* ScGa2AlN4 (P-42m), Ge-on-Al substitution, 1 in 4: DFT-PBE lattice constant a 4.651 Å, unit-cell parameter c 4.561 Å, average distance from the impurity site to the 4 nearest atoms 1.925 Å, lattice volume change on a per-atom basis 1.341 %
* anatase hafnia(001) surface, 10.5 Å film: HSE06@PBE theoretical bandgap energy 5.51 eV [measured: HfO2 (phase not stated): band gap = 6.0 eV (gate dielectric)]
* 4Hb-tantalum diselenide: PBE+D3(BJ) atomic volume 20.8 Å³/atom [measured: volume = 21.75 Å³/atom (diffraction)]
* BiSbSeTe2 (C2/m), sheet, 2 layers: DFT-HSE06 theoretical bandgap energy 0.81 eV